Calculated properties

crystal, space group, case, method, calculated smallest valence-to-conduction band gap at the same k-point [eV], lab value
Mg5CdS2Se4, P1, -, HSE, 3.412, -
Si2ZrTiO8, Cmm2, -, HSE, 3.652, -
MgZnO2, P3m1, "+2% biaxial strain in the (0001) plane, other dimensions held", HSE, 3.259, "MgZnO2 (alloy, P63mc): band gap = 4.5 eV (film)"
Cd2InGa3O8, R-3m, -, DSH, 4.167, -
CdZnSSe, R3m, -, HSE, 2.202, "Cd0.5Zn0.5S0.5Se0.5 (wurtzite, P63mc): band gap = 2.43 eV (film, 300 K, optical transmission)"
IrAlS, Pmn21, on the lattice of IrGaS, GGA-PBEsol, 0.890, -
InVO4, F-43m, -, PBEsol+U, 3.533, -
BeO, Pm-3n, -, GW (G0W0@HSE06), 8.336, BeO (P63mc): band gap = 10.4 eV